Simulation summary

According to HSE06, a neutral strontium-site vacancy (VSr) in SrZrGeO$_{5}$ [C2/c, no. 15] (32-atom host supercell) has a calculated widest gap near the Fermi level of 3.530 eV, a calculated gap between filled and empty levels of 2.119 eV, a net spin moment of the cell of 2 μB and a largest spin moment on one atom of 0.583 μB.
According to EV93, CsPbBr$_{3}$ [Cmcm, no. 63] has a hole mass (harmonic mean over directions) of 0.705 m_e. In experiments on CsPbBr3 (Pnma), the hole mass is 0.26 m_e (angle-resolved photoelectron spectroscopy).
At the r²SCAN level, a neutral sodium-site vacancy (VNa) (11-fold site) in CsNa$_{2}$Bi [P-3m1, no. 164] (32-atom supercell, elemental reference states) shows a formation energy of 1.5 eV.
According to LDA, PaRu2In [I4/mmm] (under -0.8% of biaxial strain in the (001) plane) (remark: doubtful: the average over energy may be far from the value at the Fermi level itself, and can even change the other way) has a density of states within about 0.4 eV of the Fermi level of 1.008 states/eV per atom.